Simulation summary

Sc3Ge4 (Cmcm, orthorhombic), anion: Ge / r²SCAN / ΔE_rxn for hydrolytic decomposition yielding GeH4: -2.21 eV per H₂O
Pd4AuB (C2/m), (111) surface / r²SCAN / specific surface energy: 1.5 J/m^2
AlGeSe3 (P-31m, trigonal), (0001) facet / r2SCAN+D4 / ionization potential: 6.1 eV
ordered Hg0.25Cd0.75Se (P-43m, cubic) / r2SCAN+rVV10 / net magnetic moment μ: 0.0 μB/atom
ordered Mg0.25Zn0.75Se (P-43m, cubic), (100) facet / r²SCAN / specific surface energy: 0.6 J/m^2
Er2Mo2Si2C (C2/m, monoclinic) / r²SCAN (remark: 4f moments left out) / net magnetic moment μ: 0.0 μB/atom
BaNiIn2 (Cmcm, orthorhombic) / r²SCAN / ΔE_f: -0.4 eV per atom
Zr3P (P42/n), (001) surface / r²SCAN / vacuum work function: 3.8 eV
Ag2CdSiTeSe3 (Cm) / r²SCAN / electronic contribution to the dielectric constant from r2SCAN: 7.73
Ti2Ni3Cu3 (Pmm2, orthorhombic) / r²SCAN / K_0: 184 GPa
ordered Mg0.5Hg0.5F2 (P2_1/c, monoclinic) / r²SCAN / net magnetic moment μ: 0.0 μB/atom
AgZn(SeO4)2 (C2/m, monoclinic) / r2SCAN, with HSE06's ε∞ / static relative permittivity: 9
CoSn(BO3)2 (R-3) / r2SCAN+U (remark: the magnetic order is undecided) / net magnetic moment μ: 0.3 μB/atom [experimental value: saturation moment per atom 0.213 μB (powder, in a saturating field, 1.8 K, saturation magnetization in fields up to 14 T)]
IrVO5 (C2/c, monoclinic) / r2SCAN+DMFT at 600 K with no U on the anions, paramagnetic, from the conductivity under 0.5 eV / effective plasma frequency ω_p from the DMFT optical spectral weight below 0.5 eV: 3.04 eV
Y2HfO5 (Cmcm, orthorhombic) / DD-RSH-CAM with spin-orbit coupling / calculated difference between the lowest direct and fundamental band gaps (E_dir − E_g) in DD-RSH-CAM: 0.12 eV
Y4As3 (R-3m) / r2SCAN+D4 / mean atomic volume: 27 Å³/atom
Cu4AuAl (C2/m), (110) surface / r²SCAN / vacuum work function: 4.5 eV
Sc5Ge3 (P6_3/mcm, hexagonal) / r²SCAN / ρ_ph(300 K) along the best-conducting direction (r2SCAN, SOC-corrected where applicable): 85.27 μΩ cm
2H-tungsten diselenide / r²SCAN / electronic contribution to the dielectric constant from r2SCAN: 11.71
Cu2ZnSiSe3S (P1, triclinic), temperature: 900, bands: hse06, carriers: holes, doping: 19 / phonons at Γ and the response to a field (r2SCAN) / total (electronic + ionic) dielectric constant passed to AMSET: 10.1 / effective polar phonon frequency in energy units: 33 meV
ordered CdSnSb0.5P1.5 (C2, monoclinic) / phonons at Γ and the response to a field (r2SCAN+rVV10) / total (electronic + ionic) dielectric constant passed to AMSET: 15.1 / effective polar phonon frequency in energy units: 34 meV
ScTe5 (P-1, triclinic) / HSE06 / calculated direct gap E_g^dir: 0.72 eV
MnMo2S4 (C2/m, monoclinic) / HSE06 / calculated direct gap E_g^dir: 1.10 eV
layered perovskite Ca3Ti2O7 / DD-r2SCANH / calculated energy band gap: 4.7 eV [experimental value: band gap 3.94 eV (single crystal, 300 K, optical absorption)]
CuAu-I ordered In0.5Ga0.5As (P-4m2, tetragonal), temperature: 300, mass of: In, mass: 69.7 / Boltzmann equation in r2SCAN, with In's mass set to 69.7 / wave-like tunneling fraction of the lattice thermal conductivity at 300 K from the Boltzmann transport equation in r2SCAN with the mass of one element altered: 0.23 % / relative weight of four-phonon processes in the scattering of heat-conducting phonons at 300 K after changing the mass of one atomic species (r2SCAN Boltzmann transport): 12.2 % / phonon mean free path at 50% cumulative lattice thermal conductivity at 300 K (BTE, r2SCAN, one element's mass changed): 198.7 nm / lattice thermal conductivity along the a axis at 300 K from the Boltzmann transport equation in r2SCAN with the atomic mass of one element changed: 27.21 W/mK / r2SCAN lattice thermal conductivity κ_lat in the b direction at 300 K from the Boltzmann transport equation with one element's mass altered: 27.21 W/mK / r²SCAN Boltzmann transport lattice thermal conductivity κ_lat along c at 300 K with an artificial mass for one element: 24.54 W/mK
Mn7GeN2 (P4/mmm) / r²SCAN / net magnetic moment μ: 0.3 μB/atom
osmium digermanide (C2/m, monoclinic), (20-1) facet / r²SCAN / specific surface energy: 1.2 J/m^2
Ti5N4 (I4/m, tetragonal) / r²SCAN / mean atomic volume: 10 Å³/atom
Sr3ThSe7 (Imm2, orthorhombic) / phonons at Γ and the response to a field (r2SCAN+rVV10) / total (electronic + ionic) dielectric constant passed to AMSET: 12.3 / effective polar phonon frequency in energy units: 22 meV
LiAlSnSe4 (I-4, tetragonal), (211) facet / r2SCAN+rVV10 (remark: perhaps lowered by a distortion) / specific surface energy: 0.6 J/m^2
Sc6MoO12 (R-3, rhombohedral), (0001) facet / r²SCAN / specific surface energy: 0.8 J/m^2
Ca2Cu3Ga6 (P-62m, hexagonal) / r²SCAN / net magnetic moment μ: 0.0 μB/atom